Computed values

When Cs2HfF4I2 (No. 139) is calculated with LDA, the lowest optical phonon at the zone centre (negative if imaginary) is -45.30 cm⁻¹.

When Ta3SBr7 (No. 8) (+1.5% uniaxial strain along [010]) is calculated with r²SCAN+D3(BJ), the longest distance from Ta to its first shell of neighbours is 2.867 Å and the mean transverse strain is -0.352 %.

When AsH4Br (No. 129) is calculated with HSE06+BSE, the refractive index at 589 nm with excitons is 2.180.

In the lab, unstrained YN (Fm-3m) shows a smallest direct gap of 1.45 eV (powder, optical absorption edge). We ran QSGW on rocksalt yttrium(III) nitride (+1.5% uniaxial strain along [001], other dimensions held) and found that its calculated smallest direct gap is 1.885 eV.

We ran vdW-DF on NbS2 (P-6m2) (+1.5% shear strain between [11-20] and [1-100]) and found that its density of states within about 0.4 eV of the Fermi level is 0.720 states/eV per atom.

When In6S7 (hexaindium heptasulfide) (No. 11) (+1.5% biaxial strain in the (001) plane) is calculated with PBEsol, the energy relative to the unstrained cell is 2.464 meV/atom and the mean in-plane stress, positive in tension is 1.175 GPa.

We ran r²SCAN+rVV10 on SbCr2AlO6 (No. 146) (remark: doubtful) and found that its mean electron effective mass is 1.67 electron masses.

We ran PET-OMat-S (machine-learned potential) on TaNi2Al3 (No. 123) and found that its bulk modulus is 159 GPa.

When Sc4GeTe3 (Cmmm) (Immm order with 42% unlike pairs) is calculated with r²SCAN-L (remark: doubtful: it includes the strain energy of another functional's geometry), the energy relative to the Cmmm order is -0.045 meV/atom.

When Fe5Ga (No. 164) is calculated with SCAN, the density of states within about 0.2 eV of the Fermi level is 0.436 states/eV per atom, the spin polarisation near the Fermi level is -18.33 % and the largest spin moment on one atom is 2.742 μB.

When Y3NiAg2 (No. 123) is calculated with WC, the density of states within about 0.2 eV of the Fermi level is 0.792 states/eV per atom.

When Hf2Nb2WC5 (R3m) (+1.6% biaxial strain in the (0001) plane) is calculated with HSE12s, the volume is 11.6 Å³ per atom.

We ran PBEsol+D3(BJ) on hydrogen bromide phase III (-1.2% biaxial strain in the (001) plane) and found that its hole mass (harmonic mean over directions) is 1.183 m_e.

We ran HSE06 on Hf3Ru4Zn (No. 166) and found that its calculated band gap is 0.00 eV.

We ran HSE06 on Fe9Al8In4 (No. 1) (+2.25% biaxial strain in the (100) plane) and found that its density of states within about 0.4 eV of the Fermi level is 0.228 states/eV per atom, its spin polarisation near the Fermi level is -15.32 % and its largest spin moment on one atom is 2.825 μB.

We ran PBEsol on SrZrF6 (Fm-3m) (remark: doubtful) and found that its mean electron effective mass is 3.11 electron masses.